First-principles data

DFT (PBEsol) gives Zr3W2 (space group I4/mmm) (+1.6% uniaxial strain along [001], other dimensions held) a DOS within ~0.2 eV of EF of 1.503 states/eV per atom, an energy relative to the unstrained structure of 2.341 meV/atom and a stress along the uniaxial loading direction (positive for tension) of 2.524 GPa.
DFT (r2SCAN) gives Ca2Pt2In (space group C2/c) (+1.5% biaxial strain in the (100) plane) a volume per atom of 23.0 Å³/atom.
r2SCAN+D3(BJ)-ATM gives Pd8 Sn3 (space group C2/m, #12) a volume per atom of 16.1 Å³/atom.
DFT (r2SCAN) gives Mg2Hg3Te5 (space group I-4m2) (+1.6% biaxial strain in the (001) plane, other dimensions held) an electron band mass of 0.06 m_e.
PBEsol+SOC predicts that Mn2 Ni3 Pd3 (space group Pmmm, #47) has a DOS within ~0.2 eV of EF of 0.982 states/eV per atom, a maximum spin magnetic moment on a single atom of 3.476 μ_B and a maximum on-site orbital magnetic moment (absolute value) of 0.038 μ_B.
DFT (PBEsol) gives Bi1 Cu1 Fe1 (space group P4/nmm, #129) (uniaxial strain ∥ [001]: +1.6%, transverse dimensions constant) a DOS within ~0.2 eV of EF of 0.406 states/eV per atom, a spin polarization around the Fermi energy of -9.18 %, a maximum spin magnetic moment on a single atom of 2.494 μ_B, an atomic orbital magnetic moment (most magnetic element) of 0.117 μ_B, an energy relative to the unstrained structure of 1.190 meV/atom and a stress along the uniaxial loading direction (positive for tension) of 1.614 GPa.
PBEsol+DMFT predicts that Sc4TiCd5 (space group P4/mmm) (+1% biaxial strain in the (110) plane, other dimensions held) has a long-time d-shell moment in the paramagnet (maximum over sites) of 0.826 μ_B, a largest instantaneous d-shell magnetic moment of 1.922 μ_B and a quasiparticle mass enhancement 1/Z of 1.227.
DFT (r2SCAN) gives Nb1 V5 (space group Cmmm, #65) a DOS within ~0.2 eV of EF of 1.612 states/eV per atom, a Voigt–Reuss–Hill shear modulus of 27.54 GPa, an E_VRH of 78.72 GPa, a Poisson's ratio (Voigt–Reuss–Hill average) of 0.429, a longitudinal acoustic velocity (polycrystalline average) of 5.701 km/s and a transverse wave speed cT in a polycrystalline solid of 2.010 km/s.
rVV10 gives Mo4ReS9Te (space group Cm) (-2.4% biaxial strain in the (001) plane) a net spin moment of 0.01 μ_B/atom.
SevenNet-l3i5 (machine-learned potential) gives InMnAu2 (space group Fm-3m) a volume per atom of 18.4 Å³/atom.
DFT (PBEsol) predicts that Co2 Fe9 Pt1 (space group P4/mmm, #123) has a net spin moment of 2.26 μ_B/atom.
DFT (PBEsol) gives Gd2BiO2 (space group I4/mmm) (+1.5% shear strain between [100] and [001]) a DOS within ~0.2 eV of EF of 0.140 states/eV per atom, a spin polarization around the Fermi energy of -10.70 %, a maximum spin magnetic moment on a single atom of 6.830 μ_B, an energy relative to the unstrained structure of 0.367 meV/atom and a shear stress σs of 0.388 GPa.
hybrid DFT (HSE06) predicts that Sr2RuFeS6 (space group C2/m) (remark: doubtful: it includes the strain energy of another functional's geometry) has an E_f of -0.90 eV per atom.
PET-OMat-S (machine-learned potential) gives Ce3FeSn (space group Pm-3m) a Voigt–Reuss–Hill shear modulus of 19.57 GPa, an E_VRH of 53.02 GPa, an elastic constant C11 of 74.72 GPa, an elastic constant C12 of 53.66 GPa, an elastic constant C44 of 29.61 GPa and a Poisson's ratio (Voigt–Reuss–Hill average) of 0.354.
vdW-DF-C09 predicts that Sb1 V2 (space group I4/mmm, #139) has an E_f of -0.01 eV per atom.
PET-MAD-S 1.6 (machine-learned potential) predicts that SrB2S4 (space group R-3) has a bulk modulus B0 of 29 GPa.
v2-sregTM predicts that Sc2NiAlO6 (space group R3) has a net spin moment of 0.10 μ_B/atom.
optB88-vdW predicts that Mg1 Nb2 Pt4 Zn1 (space group R-3m, #166) (remark: doubtful: it includes the strain energy of another functional's geometry) has an E_f of -0.58 eV per atom.
MACE-MPA-0 (machine-learned potential) predicts that Zr6FeNi (space group I4/mmm) has an elastic constant C44 of 42.74 GPa, a Poisson's ratio (Voigt–Reuss–Hill average) of 0.358, a longitudinal acoustic velocity (polycrystalline average) of 4.667 km/s, a transverse wave speed cT in a polycrystalline solid of 2.192 km/s and a Debye temperature derived from elastic moduli of 272.3 K.
DFT (PBEsol) gives Ba1 Ga2 In2 O7 (space group R32, #155) a calculated energy band gap of 1.60 eV.
DFT (PBEsol) predicts that Al3 Si2 Y2 (space group C2/m, #12) has an E_f of -0.61 eV per atom.
r2SCAN+D3(BJ) gives C14H14Cl2N2O4Pt (space group C2/c, #15) (P = 3 GPa) an electron band mass of 3.17 m_e.
r2SCAN+rVV10 predicts that S1 Te1 Ti6 (space group Amm2, #38) (ordered, space group Amm2, 67% unlike pairs) has a ΔE relative to the Amm2 ordered structure (0% unlike pairs) of 7.220 meV/atom.
DFT (LDA) predicts that Cr2 Hf1 N5 Ti2 (space group R-3m, #166) (remark: not the ground state; doubtful) has a spin polarization around the Fermi energy of 3.33 %.
Tersoff (force field) predicts that zincblende gallium mononitride has a volume per atom of 11.4 Å³/atom. Measurements on GaN (P63mc) find a volume of 11.52 Å³/atom (diffraction).
MS1 gives Ba1 Mg1 O6 Sn2 (space group R3, #146) a calculated energy band gap of 2.44 eV.
DFT (PBEsol) predicts that Ni2CuZn (space group Fm-3m) has a DOS within ~0.2 eV of EF of 0.285 states/eV per atom and an average band velocity magnitude at EF of 5.931 10⁵ m/s.
r2SCAN+rVV10 gives Mo1 Nb1 Se8 W2 (space group P3m1, #156) a bulk modulus B0 of 51 GPa.
DFT (PBEsol) predicts that dimanganese boride (Mn2B) (space group I4/mcm, #140) (uniaxial [100] strain of -3%) has a volume per atom of 8.5 Å³/atom. Experimentally, unstrained Mn2B (I4/mcm) has a volume of 9.29 Å³/atom (diffraction).
hybrid DFT (HSE06) predicts that Cu3 Mo13 (space group Amm2, #38) has a volume per atom of 14.9 Å³/atom.
DFT (r2SCAN) predicts that Cu1 Pt1 Sr2 (space group P6_3/mmc, #194) (+1.5% (0001) biaxial strain) has a DOS within ~0.2 eV of EF of 0.662 states/eV per atom, an energy relative to the unstrained structure of 4.425 meV/atom and an average of the two in-plane principal stresses (tension taken as positive) of 1.471 GPa.
DFT (r2SCAN) predicts that Ac1 Na1 Pb2 S4 (space group Cccm, #66) (remark: doubtful) has a harmonic mean of the directional hole effective masses of 1.186 m_e.